Computed values

BaNi2P2 [#139] was studied in r²SCAN, where its volume-normalised absorption cross-section of a small spherical particle in water over 400–700 nm equals 25 μm²/μm³ and its volume-normalised absorption cross-section of a small spherical particle in water over 700–1350 nm equals 13 μm²/μm³.
Within r²SCAN, HfTiAsP [P-6m2] is found to have a modulus of the titanium nuclear quadrupole coupling e²Qq/h of 10.6 MHz, a max. NQR freq. (Ti) of 2.28 MHz, an electric field gradient V_zz at P of 0.97 ×10²¹ V/m² and an asymmetry parameter of the electric field gradient at P of 0.00.
Within r²SCAN, KIrV2O8 [C2/m] is found to have a modulus of the vanadium nuclear quadrupole coupling e²Qq/h of 2.48 MHz and a max. NQR freq. (V) of 0.502 MHz.
Within r²SCAN, Ca3Rh7Zn2 [#166] is found to have a ⟨V_Bader⟩(Ca) of 12.9 Å^3, a ⟨V_Bader⟩(Rh) of 20.0 Å^3 and a ⟨V_Bader⟩(Zn) of 13.4 Å^3.
Within r²SCAN, Cs2TcO4 [#62] is found to have a ⟨V_Bader⟩(Cs) of 35.6 Å^3, a ⟨V_Bader⟩(Tc) of 12.3 Å^3 and a ⟨V_Bader⟩(O) of 19.0 Å^3.
Rb3PuCl6 [P21/c] was studied in r2SCAN+rVV10, where its ΔH_f equals -2.4 eV/atom.
CoPt6Cu [#123] was studied in r²SCAN, where its average net Bader charge per Co atom equals 0.81 e, its average net Bader charge per Pt atom equals -0.22 e and its average net Bader charge per Cu atom equals 0.49 e.
Within r²SCAN, Sc12CuIn3 [#123] is found to have a calculated E_gap of 0.0 eV.
HoAu4 [#87] was studied in r²SCAN (remark: metallic, and in good metals electrons carry most of the heat), where its Pugh's ductility index (B/G) equals 4.10, its longitudinal speed of sound equals 3.20 km/s, its shear sound velocity equals 1.37 km/s, its mean sound velocity v_m equals 1.55 km/s, its Debye temperature θ_D equals 174 K and its minimum lattice thermal conductivity κ_min equals 0.47 W/m·K.
Within r2SCAN+SOC, C6H4N4S [#60] is found to have a valence-band spin splitting of 0.00 meV, a coefficient α of the SOC-induced valence-band spin splitting of 0.00 eV Å, a spin-splitting energy ΔE (CB) of 0.00 meV and a spin-splitting parameter α of the conduction band of 0.00 eV Å.
When BaPbO3 (C2/m) is measured, the volume is 15.47 Å³/atom (diffraction). cubic BaPbO3 [Pm-3m] was studied in r²SCAN, where its mean atomic volume equals 16 Å3/atom.
Within r2SCAN+rVV10, Rb3Pa2Se5Cl2 [#139] is found to have a mean atomic volume of 35 Å3/atom.
Tl2BiAsTe4 [#10] was studied in r2SCAN+rVV10, where its Te 5s-band center vs. VBM (occupied states) equals -11.06 eV, its 5p-projected electron count per Te site in the occupied bands equals 4.3 and its Te 5p-band center vs. VBM (occupied states) equals -2.53 eV.
Within r²SCAN, Ba2Mg3Pt2 [#12] is found to have an average net Bader charge per Ba atom of 1.07 e, an average net Bader charge per Mg atom of 1.15 e and an average net Bader charge per Pt atom of -2.80 e.
NiAuO2 [#166] was studied in r2SCAN+U, where its ⟨V_Bader⟩(Ni) equals 7.9 Å^3, its ⟨V_Bader⟩(Au) equals 17.9 Å^3 and its ⟨V_Bader⟩(O) equals 10.2 Å^3.
Within r²SCAN, NiTi2Te4 [#12] is found to have a log-log slope of magnetic moment versus volume of 8.46 and an incompressibility K of 46.4 GPa.
Within HSE, Ca2AgBi [#123] is found to have a calculated electronic band gap E_g with SOC included of 0.00 eV.
C24H16N2 [#2] was studied in r2SCAN+rVV10, where its conduction-band effective mass along c equals 0.62 m₀, its conduction-band effective mass at 13° to the b direction equals 6.3 m₀ and its conduction-band effective mass 10° off the bc-plane normal equals 16 m₀.
FeCO3 [#15] was studied in r2SCAN+U, where its magnetization M equals 0.0 μB per atom.
Within r²SCAN, BaNb4O6 [P4/mmm] is found to have a volume-normalised absorption cross-section of a small spherical particle in water over 400–700 nm of 17 μm²/μm³ and a volume-normalised absorption cross-section of a small spherical particle in water over 700–1350 nm of 5.8 μm²/μm³.
Within r²SCAN, Cu4Ag2Au5 [#12] is found to have a DOS at the Fermi level of 0.26 per eV per atom.
YO [#59] was studied in r²SCAN, where its 4d-projected electron count per Y site in the occupied bands equals 1.5, its Y 4d-band center vs. VBM (occupied states) equals -3.97 eV, its 2p-projected electron count per O site in the occupied bands equals 4.9 and its O 2p-band center vs. VBM (occupied states) equals -5.56 eV.
Zr4Ni3Cu [Pmm2] was studied in r²SCAN, where its ⟨V_Bader⟩(Zr) equals 15.0 Å^3, its ⟨V_Bader⟩(Ni) equals 18.7 Å^3 and its ⟨V_Bader⟩(Cu) equals 18.5 Å^3.
Within r2SCAN+rVV10, Na2C6O4Br2·4H2O [#2] is found to have a conduction-band effective mass at 15° to the b direction of 7.5 m₀ and an electron mass 18° off the a-axis of 17 m₀.